When cubic CsCdCl3 (Pm-3m, No. 221) is calculated with DFT-LDA, the cell volume per atom is 27.4 Å³/atom. In the lab, it shows a volume of 28.12 Å³/atom (diffraction).